First-principles data

Cd3SSeTe in P3m1, trigonal by DFT-PBE => formation enthalpy -0.54 eV/atom
Hg3Cd3Se2Te4 in P1, triclinic, Se-site Cl (site 1 of 2), 1-in-4 replacement by DFT-PBEsol => substitutional energy 0.14 eV
ilmenite-type ZnSnO3 in R-3, (0001) surface, 18.7 Å film by DFT-PBEsol => surface energy 0.47 J/m2
Sn2Ge3Se2Te3 (010) in Cm, monoclinic, 8.3 Å slab by DFT-PBE => ionization potential 4.48 eV
CoOs5 in R32 by DFT-PBEsol => ρλ along the c-axis 4.985 10⁻¹⁶ Ω m², ΔH_mix from the P63/mmc end members Os and Co 53.69 meV per atom
ZnMgSSe in P3m1, trigonal by DFT (LDA) => calculated maximum gap around the Fermi energy 1.453 eV, calculated HOMO-LUMO energy gap ΔE_HL 1.453 eV
InGaAl2O6 in R3 by AM05 => calculated maximum gap around the Fermi energy 2.884 eV, calculated HOMO-LUMO energy gap ΔE_HL 2.884 eV
SnGeSeTe (11-20) in R3m, rhombohedral, 4.2 Å slab by PET-MAD-S 1.6 (machine-learned potential) => surface energy 0.22 J/m2
hcp Cd in P63/mmc, (0001) surface, 15.9 Å film by DFT-PBEsol => density of electronic states g(E) within roughly 0.2 eV on either side of the Fermi level 0.223 states/eV per atom
YCl in R-3m, rhombohedral, atomically thin sheet, 1-layer-thick film by rev-vdW-DF2 => WF 4.98 eV
InSb, (110) surface slab, ~12 Å thick, outermost Sb replaced by Bi by DFT-r2SCAN => electron affinity χ 3.57 eV
φ-In2Ag (101), 11.1 Å slab by DFT-PBE (remark: doubtful) => density of electronic states g(E) within roughly 0.2 eV on either side of the Fermi level 0.392 states/eV per atom
NbWSi4 in C2/m, (100) surface, 12.0 Å film by DFT-PBE => WF 4.36 eV
MoGeSi in I4mm, tetragonal by PET-OMAD-S (machine-learned potential) (remark: without LO-TO splitting) => maximum zone-center phonon frequency (no LO-TO splitting) 344 cm⁻¹
Pb4CdTe5 in I4/m, (110) surface, 7.1 Å film by DFT-r2SCAN => average nearest-neighbour interatomic distance 2.944 Å, film thickness measured between the outermost atomic centers 5.255 Å, shortest nearest-neighbor distance 2.800 Å
MoTiTa2C2 in P3m1, trigonal, Ti-site W, 1-in-4 replacement by DFT-r2SCAN => density of electronic states g(E) within roughly 0.4 eV on either side of the Fermi level 0.356 states/eV per atom
SnTiHf2S8 in Pm, monoclinic, atomically thin sheet, 1-layer-thick film by DFT (LDA) => ionization potential 6.51 eV
SrCa3 in Pm-3m, cubic by DFT-r2SCAN => a 5.709 Å, theoretical density 1.855 g cm⁻³, average nearest-neighbour interatomic distance 4.037 Å, shortest nearest-neighbor distance 4.037 Å
PbO in P4/nmm, tetragonal, atomically thin sheet, 3 layers thick by rVV10 => ionization potential 4.39 eV
rutile RuO2 (100), 11.2 Å slab by DFT-PBEsol => WF 5.69 eV; vs experiment: RuO2 (P42/mnm): work function 4.95 eV (uniformly oxidised above 600 C)
rutile-type ZrO2 in P4_2/mnm, tetragonal by rigid-ion Morse (force field) => volume 12.8 Å³ per atom; vs experiment: ZrO2 (P21/c): volume 11.70 Å³/atom (diffraction)
TiSi2 in P2_1/m, monoclinic by DFT-PBEsol => density of electronic states g(E) within roughly 0.4 eV on either side of the Fermi level 0.280 states/eV per atom
HfZrO4 in P21/m by DFT-PBE => volume 11.4 Å³ per atom
SrAl4 in I4/mmm, neutral Sr vacancy, 25-atom cell, Sr-rich by DFT-PBEsol => formation energy 2.84 eV